Simulation summary

monoclinic V3Se4 in C2/m, -1% biaxial strain in the (001) plane / PET-OMat-S (machine-learned potential) / strain energy per atom: 1.681 meV per atom / mean in-plane stress σ_∥ (positive = tensile): -1.517 GPa
anatase TiO2 / GGA-PBEsol / isotropic shear modulus μ (Hill approximation): 58.10 GPa / Young's modulus (Voigt–Reuss–Hill average): 158.2 GPa / ΔE relative to P3121: -124.1 meV per atom / ν_H: 0.361 / aggregate compressional wave velocity V_P: 8.285 km s⁻¹ [experimental value: TiO2 (P42/mnm): longitudinal speed of sound 9.26 km/s (Voigt-Reuss-Hill average of measured elastic constants); TiO2 (phase not stated): Young's modulus 288 GPa (polycrystal, 298 K); TiO2 (rutile, P42/mnm): shear modulus 111 GPa, Poisson's ratio 0.277 (single crystal, 298 K, Hill average from single-crystal constants, ultrasonic pulse)]
hexagonal MnSb in P63/mmc / LDA / net magnetic moment μ: 1.30 μB/atom [experimental value: saturation moment per atom 1.76 μB (0 K)]
TiS2 in Pa-3 / GGA-PBEsol / average DOS within approximately ±0.4 eV of the Fermi level: 0.534 states/eV per atom
MgAg2 in Fd-3m / PET-OMat-S (machine-learned potential) / aggregate compressional wave velocity V_P: 3.639 km s⁻¹ / v_t (polycrystal): 1.617 km s⁻¹ / θ_D from the mean sound velocity: 200.5 K
monoclinic InGaScAlSe6 in Cm / SevenNet-0 (machine-learned potential) (remark: without LO-TO splitting) / highest phonon wavenumber at q = 0 (without LO–TO splitting): 272 cm^-1
orthorhombic SiC in Pmma / PBE+D3(BJ) (remark: doubtful: it includes the strain energy of another functional's geometry) / formation energy from the elements: 0.50 eV per atom [experimental value: SiC (β, cubic, F-43m): formation enthalpy -65.3 kJ/mol (298 K)]
tetragonal Y3Ti3Al2C2 in P4mm / PET-OMat-S (machine-learned potential) / lowest ω_opt(Γ) (< 0 if imaginary): 80.07 cm^-1
tetragonal PbTiO3 in P4mm, at 16 GPa / GGA-PBEsol / calculated band gap E_g: 1.52 eV
B2 MgPd, +1% uniaxial strain along [001] / GGA-PBEsol / lowest ω_opt(Γ) (< 0 if imaginary): 249.1 cm^-1
tetragonal RuCoAl2 in P4/mmm / AM05 / average DOS within approximately ±0.2 eV of the Fermi level: 0.598 states/eV per atom / ⟨v_F⟩: 3.700 10⁵ m/s
CdI2-type NiO2 / LDA / formation energy from the elements: -0.95 eV per atom
monoclinic SnGe2Si3N8 in C2/m, +3.6% uniaxial strain along [100] / GGA-PBEsol (remark: doubtful) / ⟨ε_∞⟩: 6.447
GaAlO3 in R-3, +2.4% uniaxial strain along [0001] / rSCAN / average electron effective mass: 0.32 m₀
tetragonal KBiZr2O6 in I-42m / MACE-MPA-0 (machine-learned potential) / lowest ω_opt(Γ) (< 0 if imaginary): -134.9 cm^-1
rock-salt CdO, at 12 GPa / TPSS / volume: 12.4 Å3/atom [experimental value: CdO (Fm-3m) at ambient pressure: volume 12.95 Å³/atom (diffraction)]
hexagonal TiMoS4 in P-6m2 / LDA (remark: doubtful: it includes the strain energy of another functional's geometry) / formation energy from the elements: -1.19 eV per atom
NiBrI, nanosheet, on the lattice of NiClI / WC / maximum local spin moment: 1.280 μ_B
tetragonal InGaAl2Sb4 in P-4m2 / PET-OMat-S (machine-learned potential) (remark: without LO-TO splitting) / highest phonon wavenumber at q = 0 (without LO–TO splitting): 316 cm^-1
rhombohedral Pd3Cu3Sn2 in R-3m / GGA-PBE / formation energy from the elements: -0.21 eV per atom
cubic Sc3BTl in Pm-3m / MS2 / calculated band gap E_g: 0.00 eV
hexagonal WSSe in P-6m2 / PBE+D3(BJ) / volume: 18.6 Å3/atom
orthorhombic Ag2SO4 in Fddd / GGA-PBEsol / mass per unit volume: 5.489 g/cm³ / mean nearest-neighbor separation: 1.719 angstrom / Ag-site bond length averaged over the 6 nearest neighbours: 2.517 angstrom [experimental value: density 5.46 g/cm³ (298 K)]
trigonal PbGe in P-3m1 / GGA-PBE / average DOS within approximately ±0.2 eV of the Fermi level: 0.552 states/eV per atom / ⟨v_F⟩: 7.280 10⁵ m/s